| Compound | Space group | System | Method | Remark | Result | lab value |
|---|---|---|---|---|---|---|
| Cu2TiZr | Cm, monoclinic | - | PBEsol | - | density of states within about 0.4 eV of the Fermi energy 1.069 states/eV per atom | - |
| fluorite-type CoSi2 | Fm-3m | - | LDA | - | density of states within about 0.4 eV of the Fermi energy 0.352 states/eV per atom | - |
| NiPt3Si4 | P21/m, monoclinic | Cu incorporated on the Si sublattice (next to 1 Ni, 5 Pt and 2 Si), x_Cu = 12.5% | PBEsol | - | density of states within about 0.4 eV of the Fermi energy 0.269 states/eV per atom | - |
| MoReS4 | Pmma, orthorhombic | - | rev-vdW-DF2 | - | density of states within about 0.4 eV of the Fermi energy 0.422 states/eV per atom | - |
| FeSi-type AuBe | - | In incorporated on the Au sublattice, x_In = 6.25% | PBEsol | - | density of states within about 0.4 eV of the Fermi energy 0.135 states/eV per atom | - |
| N4NbTi2V | Pmmm, orthorhombic | H incorporated on the N sublattice (next to 2 Nb and 4 Ti), x_H = 25% | r2SCAN | - | density of states within about 0.4 eV of the Fermi energy 0.529 states/eV per atom | - |
| CNNb2 | P4/mmm, tetragonal | - | r2SCAN | - | density of states within about 0.4 eV of the Fermi energy 0.433 states/eV per atom | - |
| Mo2Nb2S3Se2Te3 | Pm, monoclinic | - | rev-vdW-DF2 | - | density of states within about 0.4 eV of the Fermi energy 0.451 states/eV per atom; E_mix (ref. Mo4S3Se2Te3 and Nb4S3Se2Te3, both Pm) -14.82 meV atom⁻¹ | - |
| B2 LiMg | - | - | AM05 | - | density of states within about 0.4 eV of the Fermi energy 0.413 states/eV per atom | - |
| Fe3O4 | I41/amd, tetragonal | Cu incorporated on the Fe sublattice (4-fold site), 1 in every 12 substituted | r2SCAN | - | density of states within about 0.4 eV of the Fermi energy 0.342 states/eV per atom; spin polarization ratio near the Fermi energy -78.32 %; cell spin magnetic moment 23 μB; maximum local spin moment 3.922 μB | - |
| AsIn8N7 | Cm, monoclinic | - | PBE | - | density of states within about 0.4 eV of the Fermi energy 0.058 states/eV per atom | - |
| Al2TaTi | Pmmm, orthorhombic | Hf incorporated on the Ta sublattice, 1 in every 8 substituted | PBEsol | - | density of states within about 0.4 eV of the Fermi energy 0.665 states/eV per atom | - |
| CoNiPdSi6 | P3m1, trigonal | - | PBEsol | doubtful | density of states within about 0.4 eV of the Fermi energy 0.213 states/eV per atom | - |
| HfTe4Ti | C2/m, monoclinic | - | PBE+D3(BJ) | - | density of states within about 0.4 eV of the Fermi energy 0.410 states/eV per atom; polarization-averaged intraband plasma energy 2.943 eV; direction-averaged ρλ 27.29 10⁻¹⁶ Ω m²; E_mix (ref. HfTe2 and TiTe2, both P-3m1) 12.94 meV atom⁻¹ | - |
| SnTa3 | Pm-3n, cubic | - | LDA | doubtful | density of states within about 0.4 eV of the Fermi energy 0.919 states/eV per atom | - |
| fcc Cu | - | neutral N interstitial defect, 27-atom host supercell | AM05 | - | density of states within about 0.4 eV of the Fermi energy 0.308 states/eV per atom | - |
| S4TaW | P-6m2, hexagonal | Nb incorporated on the Ta sublattice, 1 in every 4 substituted | PBE+D3(BJ) | - | density of states within about 0.4 eV of the Fermi energy 0.337 states/eV per atom | - |
| CGeSi2 | P3m1, trigonal | neutral Ge on the C site, 36-atom host supercell | PBEsol | - | density of states within about 0.4 eV of the Fermi energy 0.229 states/eV per atom | - |
| Si2TiZr | P21/m, monoclinic | neutral vacant Zr site, 32-atom host supercell | r2SCAN | - | density of states within about 0.4 eV of the Fermi energy 0.419 states/eV per atom | - |
| pyrite-type OsSe2 | - | neutral vacant Os site, 24-atom host supercell | rev-vdW-DF2 | doubtful | density of states within about 0.4 eV of the Fermi energy 0.358 states/eV per atom | - |
| CoO2Pt delafossite | - | N incorporated on the O sublattice, x_N = 25% | PBEsol | doubtful | density of states within about 0.4 eV of the Fermi energy 0.575 states/eV per atom; spin polarization ratio near the Fermi energy -29.42 % | - |
| C3Hf2Ta | P-3m1, trigonal | - | PBEsol | - | density of states within about 0.4 eV of the Fermi energy 0.229 states/eV per atom | - |
| Rb2IrF6 | P-3m1 | neutral Ir interstitial, 27-atom cell | r2SCAN | doubtful | density of states within about 0.4 eV of the Fermi energy 0.179 states/eV per atom; spin polarization ratio near the Fermi energy -56.71 % | - |
| Co2FeNi | P4/mmm, tetragonal | - | AM05 | - | density of states within about 0.4 eV of the Fermi energy 1.048 states/eV per atom; spin polarization ratio near the Fermi energy -36.74 %; maximum local spin moment 2.558 μB | - |
| Nb4S4Se3Te | - | two-dimensional (2D) nanosheet | PBEsol | - | density of states within about 0.4 eV of the Fermi energy 0.679 states/eV per atom; enthalpy of mixing from the two-dimensional end members NbSSe and NbSTe of the same structure type 3.182 meV atom⁻¹ | - |
| Au3Ag | R-3m | neutral Au vacancy (site 4 of 4), 32-atom cell | PBEsol | doubtful | density of states within about 0.4 eV of the Fermi energy 0.344 states/eV per atom | - |
| Au3Ga4In2 | P-3m1, trigonal | Zn incorporated on the Ga sublattice (10-fold site), x_Zn = 25% | r2SCAN | - | density of states within about 0.4 eV of the Fermi energy 0.309 states/eV per atom | - |
| Ge4SiSn3 | P-43m, cubic | - | LDA | - | density of states within about 0.4 eV of the Fermi energy 0.058 states/eV per atom; E_mix (ref. SiGe and SnGe, both F-43m) 26.09 meV atom⁻¹ | - |
| Hf2TiSe6 | P-3m1 | V substituting for Ti, 1 in 4 | PBE+D3(BJ) | - | density of states within about 0.4 eV of the Fermi energy 0.255 states/eV per atom; spin polarization ratio near the Fermi energy 32.89 % | - |
| Ge5Sn | P2/m, monoclinic | neutral vacant Sn site, 24-atom host supercell | PBEsol | - | density of states within about 0.4 eV of the Fermi energy 0.211 states/eV per atom | - |
| β-Co | - | - | PBEsol | - | density of states within about 0.4 eV of the Fermi energy 1.136 states/eV per atom; spin polarization ratio near the Fermi energy -61.25 %; Hill-averaged shear modulus GH 111.5 GPa; polycrystalline Young's modulus (Hill) 289.1 GPa; C11 322.5 GPa; C12 192.7 GPa | Young's modulus = 199.7 GPa (β (fcc), 298 K), C11 = 225 GPa (298 K), C12 = 160 GPa (298 K); Co (P63/mmc): shear modulus = 77.5 GPa (0 K) |
| CGe4Si3 | P3m1, trigonal | Ga incorporated on the Ge sublattice (site 3 of 4), 1 in every 16 substituted | PBEsol | - | density of states within about 0.4 eV of the Fermi energy 0.140 states/eV per atom | - |